Calculated properties

| Compound | Space group | System | observed | Method | Volume [A^3/atom] |
|---|---|---|---|---|---|
| fcc Ag | - | - | volume 17.06 Å³/atom (diffraction) | r2SCAN meta-GGA | 17 |
| Au2CuSn | Fm-3m | under 4 GPa pressure | - | r2SCAN meta-GGA | 17 |
| SmCo2P2 | I4/mmm | +1.6% uniaxial strain along [001] | - | BEEF-vdW | 15 |
| CoAu5 | P4/mmm | (001) biaxial strain, ε = +0.75% | - | EAM (force field) | 16 |
| weberite-type La3NbO7 | Pnma | (100) biaxial strain, ε = +2.4% | unstrained La3NbO7 (Pnma): volume 14.94 Å³/atom (diffraction) | PET-OMat-S (machine-learned potential) | 16 |
| ordered SnS1.25Te0.75 | P3m1 | +2% [1-100] uniaxial strain | - | r2SCAN+D3(BJ) | 26 |
| Fe2Co2Cu5Au3 | Cm | - | - | PET-OMat-S (machine-learned potential) | 13 |
| HfTa3 | Fm-3m | - | - | r2SCAN meta-GGA | 19 |
| C5H5Br5 | P21/c | under 2 GPa pressure | C5H5Br5 (P21/c) at ambient pressure: volume 16.50 Å³/atom (150 K, diffraction) | r2SCAN+D3(BJ) | 15 |
| Zr8Ru3Zn | P4/mmm | - | - | r2SCAN meta-GGA | 19 |
| V2W3Sn | Cmmm | - | - | PET-OMat-S (machine-learned potential) | 16 |
| Au2Pb3 | P63/mmc | - | - | PET-MAD-S 1.6 (machine-learned potential) | 27 |
| Ca2Ir3Pb | R-3m | - | - | r2SCAN meta-GGA | 20 |
| C14H12N2S4 | P-1 | under 2 GPa pressure | - | rVV10 | 10 |
| Na6CdSn2 | C2/m | under 6 GPa pressure | - | DFT (PBEsol) | 23 |
| CaZn7O12 | Im-3 | - | - | optPBE-vdW | 11 |